Calculated properties

cubic TaC / AM05 / volume: 10.9 Å³/atom; vs experiment: volume 11.04 Å³/atom (diffraction)
Ga₃Al₃N₄P₂ (Cm) / vdW-DF-C09 / density of states within about 0.4 eV of the Fermi energy: 0.035 states/eV per atom
TiZrBi₂Br₂, two-dimensional (2D) nanosheet / MS2 (remark: doubtful) / density of states within about 0.2 eV of the Fermi energy: 0.441 states/eV per atom
NbSSe (R3m) / PBE+D3(BJ) / volume: 19.7 Å³/atom
Sn₃HfTi₂O₉ (P4mm), cell parameters taken from Pb₃HfTi₂O₉ / r2SCAN / calculated band gap: 1.18 eV
Mn₂Sb₂Al₂O₉ (Pbam) / r2SCAN / net spin moment: 0.53 Bohr magnetons per atom
Ga₂AlN₂P (P3m1), +1.5% biaxial strain in (0001), no Poisson relaxation / r2SCAN / calculated band gap: 0.00 eV
IrNiSi (F4̄3m) / PBE / volume: 14.3 Å³/atom
Zn₂HfSnN₄ (Pc), under 4 GPa pressure / PBE / average electron effective mass: 0.21 m_0
BaSrZr₂O₆ (Pmm2) / MACE-MPA-0 (machine-learned potential) / lowest Γ-point phonon frequency excluding acoustic modes (imaginary reported as negative): 54.75 1/cm
La₃Pt₃As₄ (I4̄3d) / MACE-MPA-0 (machine-learned potential) / formation energy: -1.11 eV/atom
LiMg (P4/mmm) / PW91 / calculated band gap: 0.00 eV
Zn3SeTe2 (Imm2) / PBE / bulk elastic modulus: 47 GPa
Zr₅WN₆ (C2/m) / optB88-vdW / density of states within about 0.4 eV of the Fermi energy: 0.383 states/eV per atom
TaRu₂Al (P4/mmm), uniaxially strained by -0.75% along [100] / PBE / volume: 14.7 Å³/atom
cubic PbTiO3 (Pm-3m), started as Pmmm / r2SCAN (remark: doubtful: it includes the strain energy of another functional's geometry) / formation energy: -2.50 eV/atom; vs experiment: PbTiO3 (tetragonal, P4mm): formation enthalpy -1145.2 kJ/mol (298 K)